According to HSE06+D3(BJ), Pt3TeSSe4 [P3m1, #156] (biaxially strained by +2% in the (0001) plane, cell otherwise fixed) (remark: doubtful: it relaxed to a cell whose proportions differ from the given one's by over 8%) has a calculated band gap of 0.00 eV. According to PBEsol+DMFT, ScNiAs [F-43m, #216] has a calculated band gap of 0.40 eV. At the vdW-DF2 level, La6MnZnN2 [I4/mmm, #139] (biaxially strained by +2.4% in the (110) plane, cell otherwise fixed) shows a calculated band gap of 0.00 eV. According to HISS, MgY2Co2 [Immm, #71] (1.5 GPa) (remark: doubtful: it relaxed to a cell whose proportions differ from the given one's by over 8%) has a calculated band gap of 0.00 eV. Measurements on Se (R-3) find a band gap of 1.9 eV (rhombohedral (Se6 rings)). At the rev-vdW-DF2 level, selenium [R-3, #148] (remark: doubtful) shows a calculated band gap of 1.07 eV. At the DFT (LDA) level, TiRuGe [P-6m2, #187] shows a calculated band gap of 0.00 eV. According to hybrid DFT (HSE06), ordered In0.25Al0.75P [Pmm2, #25] (at the lattice parameters of InAl3As4) has a calculated band gap of 2.33 eV. In experiments on ZrS2 (phase not stated), the band gap is 1.7 eV (bulk). According to HISS+SOC, zirconium disulfide [R-3m, #166] has a calculated band gap of 1.93 eV. According to DFT (r2SCAN), Cu3InC [Pm-3m, #221] (at the lattice parameters of Ni3InC) has a calculated band gap of 0.00 eV. At the N12-SX level, In3Al2N2P3 [R3m, #160] (+1.2% [1-100] uniaxial strain) shows a calculated band gap of 0.00 eV. Measurements on KSbS2 (C2/c) find a band gap of 1.67 eV (polycrystal, 300 K, database entry flagged as not calculated). At the DFT (r2SCAN) level, KSbS2 [C2/c, #15] shows a calculated band gap of 1.82 eV. According to HSE06+D3, CaN2Cl2 [C2/m, #12] has a calculated band gap of 7.22 eV. At the hybrid DFT (HSE06) level, CaAg2S2 [I4_1/amd, #141] shows a calculated band gap of 2.74 eV. In the lab, AlAs (F-43m) at ambient pressure shows a band gap of 2.16 eV. According to HSE03, wurtzite aluminum arsenide (2 GPa) has a calculated band gap of 2.23 eV. At the hybrid DFT (HSE06) level, PbCdSe2 [Pmc21] shows a calculated band gap of 2.03 eV. At the rVV10 level, SrZnPd2Ga [I-4m2, #119] shows a calculated band gap of 0.00 eV. As measured, Na3Sb (hexagonal, Na3As type, P63/mmc) has a band gap of 1.1 eV (n-type). According to vdW-DF3-opt1, cubic Na3Sb [Fm-3m] (-0.5% uniaxial strain along [001]) has a calculated band gap of 0.53 eV. According to hybrid DFT (HSE06), BaCd2 [Fd-3m, #227] (at the lattice parameters of BaIn2) has a calculated band gap of 0.00 eV. At the rVV10 level, molybdenum(VI) dichloride dioxide [Cc, #9] shows a calculated band gap of 1.88 eV. According to PBEsol+DMFT, HfVSe2Te2 [P2/m] (on the lattice of HfZrSe2Te2) has a calculated band gap of 0.00 eV. At the HSE12s level, NiPd2In3 [P-3m1, #164] (at the lattice parameters of Pd2PtIn3) shows a calculated band gap of 0.00 eV. At the SCAN level, Rb2InSbTe4 [P2/m] shows a calculated band gap of 0.51 eV. At the hybrid DFT (HSE06) level, ordered BeZn1.5Cd0.5Te3 [P1, #1] shows a calculated band gap of 2.63 eV. At the DFT-PBEsol level, In2GaN3 [P-3m1] (+2% biaxial strain in the (0001) plane) shows a calculated band gap of 0.15 eV.